## monoclinic SrYLuF8 [C2]
DFT (LDA) results
remark: doubtful: it includes the strain energy of another functional's geometry
energy of formation: -4.30 eV per atom

## Zr5Rh4Cu [P4/mmm]
DFT-PBEsol results
volume: 17.1 Å³ per atom

## rhombohedral PtNi3GeSi3 [R3], Co_Pt, sublattice concentration 1/4
r2SCAN+rVV10 results
substitution energy: -0.53 eV

## orthorhombic Ca3VN3 [Cmcm], Sn_V, sublattice concentration 1/4
HISS results
calculated gap between filled and empty levels: 1.235 eV
net spin moment of the cell: 1 μB
largest spin moment on one atom: 0.127 μB

## In2Ga2PSb3 [R-3m]
DFT-PBEsol results
density of states within about 0.2 eV of the Fermi level: 0.451 states/eV per atom
shear modulus (Hill average): 25.70 GPa
Young's modulus (Hill average): 68.05 GPa
elastic constant C11: 100.5 GPa
elastic constant C12: 39.24 GPa
elastic constant C13: 52.86 GPa

## tetragonal Hf2WSi2 [P4/mbm]
DFT-HSE06 results
density of states within about 0.4 eV of the Fermi level: 0.253 states/eV per atom
shear modulus (Hill average): 120.8 GPa
Young's modulus (Hill average): 300.0 GPa
elastic constant C11: 331.1 GPa
elastic constant C12: 169.3 GPa
elastic constant C13: 118.1 GPa

## tetragonal Ti3Pd2 [P4/mmm], (110) surface, 4.0 Å thick film
DFT-PBEsol results
density of states within about 0.2 eV of the Fermi level: 1.349 states/eV per atom
spin polarisation near the Fermi level: 15.40 %
largest spin moment on one atom: 0.706 μB

## tetragonal CdS [P4_2/mnm], (110) surface, 12.5 Å thick film
DFT-r2SCAN results
remark: doubtful
work function: 4.88 eV
experimental value: CdS (P63mc): work function 5.01 eV

## rhombohedral CaPdCuZn [R3m], (11-20) surface, 4.3 Å thick film
DFT-PBEsol results
work function: 4.01 eV

## rhombohedral SnSSe [R3m], neutral H_i, 24 atoms per supercell, pure elements as reference
SevenNet-0 (machine-learned potential) results
defect formation energy: -0.15 eV

## monoclinic NaAsS2 [C2/c], (001) surface, 13.7 Å thick film
HSE03 results
calculated smallest direct gap: 1.681 eV
experimental value: bulk NaAsS2 (P21/c): band gap 2.23 eV

## tetragonal YAg2GaAl [P4/nmm]
DFT-r2SCAN results
density of states within about 0.2 eV of the Fermi level: 0.502 states/eV per atom